Computed values

SevenNet-0 (machine-learned potential) predicts that CInLaNb (P6₃mc) has a shear modulus (Hill average) of 31.57 GPa, a Young's modulus (Hill average) of 83.52 GPa, an elastic constant C11 of 101.7 GPa, an elastic constant C12 of 43.96 GPa, an elastic constant C13 of 73.29 GPa and an elastic constant C33 of 175.0 GPa.

r2SCAN meta-GGA gives HfO₈TaTi₂ (Pm) a volume of 11.4 Å³ per atom.

DFT (PBE) predicts that CoF₄In (P4̄3m) (in the unit cell of InTiF₄) has a net magnetic moment of 0.67 μB per atom.

PBEsol0 gives CdMg3Te4 (P-4m2) a calculated smallest direct gap of 3.368 eV. As measured, CdMg3Te4 (alloy, F-43m) has a band gap of 2.8 eV (film).

DFT (PBEsol) gives L10 FePd a lowest optical phonon at the zone centre (negative if imaginary) of 175.2 cm⁻¹.

B3LYP predicts that MnO₈SnTa₂ (C2/m) (under biaxial strain of +2.4% in the (100) plane) has a calculated band gap of 3.40 eV.

WC predicts that zinc-blende GaAs (F-43m) (-2% uniaxial strain along [001]) has a lowest optical phonon at the zone centre (negative if imaginary) of 267.4 cm⁻¹.

r2SCAN meta-GGA gives Ba₂O₆PbTi (P4/mmm) (P = 5 GPa) a calculated band gap of 0.61 eV.

DFT-LDA gives BiCo₄Ge (P6̄m2) a density of states within about 0.2 eV of the Fermi level of 1.210 states/eV per atom and a largest spin moment on one atom of 0.000 μB.

rev-vdW-DF2 predicts that Ge4SSe2Te (Pm) (+2% biaxial strain in the (001) plane) has a longest distance from Ge to its first shell of neighbours of 2.826 Å and a strain normal to the (001) plane of -1.088 %.

PET-OMat-S (machine-learned potential) predicts that NbWHf2O8 (Cm) (remark: doubtful: it relaxed to a cell whose proportions differ from the given one's by over 8%) has a bulk modulus of 182 GPa.

DFT (PBEsol) predicts that AsGa₂In₂Sb₃ (Pm) (under biaxial strain of -2% in the (100) plane) has a volume of 29.1 Å³ per atom.

DFT-LDA predicts that CMn₃Sn (Pm3̄m) (under biaxial strain of -1% in the (001) plane) has a net magnetic moment of 0.62 μB per atom. Experiment gives unstrained CMn3Sn (cubic antiperovskite, Pm-3m) a saturation moment per atom of 0.234 μB (powder, 5 K, SQUID magnetization).

DFT (PBEsol) predicts that C₅Ta₄Zr (R3̄m) (uniaxial strain ε = +2.4% along [0001]) has a volume of 11.4 Å³ per atom.

SevenNet-l3i5 (machine-learned potential) gives an atomically thin sheet of FeSe a formation energy of -0.25 eV per atom.

DFT (PBEsol) gives NaSb (P2₁/c) a shear modulus (Hill average) of 8.55 GPa and a Young's modulus (Hill average) of 22.76 GPa.

optB88-vdW gives rock-salt NiO (remark: doubtful) a density of states within about 0.2 eV of the Fermi level of 0.929 states/eV per atom, a mean Fermi velocity of 4.164 10⁵ m/s, a shear modulus (Hill average) of 53.45 GPa, a Young's modulus (Hill average) of 148.0 GPa, an elastic constant C11 of 307.5 GPa and an elastic constant C12 of 167.8 GPa. Experiment gives it a shear modulus of 90.77 GPa (single crystal, 298 K), a Young's modulus of 220 GPa (298 K, fully dense), a C11 of 344.6 GPa (bunsenite, single crystal, 298 K) and a C12 of 125 GPa (NaCl-type, 296 K).

SevenNet-0 (machine-learned potential) predicts that GeO₄Si (Cmmm) (remark: without LO-TO splitting) has a highest zone-center phonon frequency of 868 cm⁻¹.

DFT (PBE) gives MgTe₂Zn (P4̄m2) (under biaxial strain of +0.8% in the (110) plane) a strain normal to the (110) plane of -0.964 %.

GFN1-xTB (tight binding) gives AsGa₂P (P3m1) a volume of 23.2 Å³ per atom.

optB88-vdW predicts that AgCoY₂ (P4/mmm) has a volume of 20.9 Å³ per atom.

DFT (PBE) predicts that filled skutterudite CaFe₄Sb₁₂ (in the unit cell of SrFe₄Sb₁₂) has a mean distance to the nearest neighbour of 2.614 Å and a mean distance from the Ca site to its 12 nearest neighbours of 3.422 Å.

DFT (PBEsol) gives MgZnO2 (P3m1) (P3m1 order with 33% unlike pairs) a volume of 11.9 Å³ per atom.

DFT (PBEsol) gives tetragonal HfO₂ (remark: doubtful: it includes the strain energy of another functional's geometry) a formation energy of -3.52 eV per atom. In experiments on HfO2 (monoclinic, P21/c), the formation enthalpy is -1144.7 kJ/mol, or -3.9547 eV/atom (298 K).

DFT (PBE) gives HfMo3N4 (C2/m) (+1.2% uniaxial strain along [100]) a density of states within about 0.2 eV of the Fermi level of 0.392 states/eV per atom, an energy relative to the unstrained cell of 2.703 meV/atom and a uniaxial stress, positive in tension of 6.864 GPa.

r2SCAN meta-GGA gives CuO₂Zn (P3m1) (remark: doubtful: it includes the strain energy of another functional's geometry) an energy relative to the R3m structure of 0.59 meV/atom.

DFT (PBEsol) predicts that a sheet of Ge2PbC3 has a lattice constant a of 2.971 Å, a mean distance to the nearest neighbour of 1.947 Å, a height between the outermost atoms of 7.587 Å, a shortest distance from C to its first shell of neighbours of 1.767 Å and a longest distance from C to its first shell of neighbours of 2.005 Å.

r2SCAN meta-GGA predicts that BaPb₃ (R3̄m) (ε_biax = -2.25% in the (0001) plane, all other strains zero) has a density of states within about 0.4 eV of the Fermi level of 0.458 states/eV per atom and a mean in-plane stress, positive in tension of -1.878 GPa.

DFT-LDA predicts that a sheet of VSe2 (on the lattice of NbSe2) (remark: doubtful) has a work function of 5.40 eV.

WC predicts that Mg₃O₄Zn (Pmmm) (uniaxial strain ε = -2% along [100]) has an energy relative to the unstrained cell of 3.642 meV/atom and a uniaxial stress, positive in tension of -6.192 GPa.

DFT (PBEsol) predicts that AsNa₆PS₄Se₄ (P1) (under biaxial strain of +0.5% in the (001) plane) has a hole mass (harmonic mean over directions) of 0.857 m_e, an energy relative to the unstrained cell of -0.004 meV/atom and a mean in-plane stress, positive in tension of 0.194 GPa.

HSE06@PBE predicts that BiO₆Sn₂Ta (Pmm2) has a calculated band gap of 2.58 eV.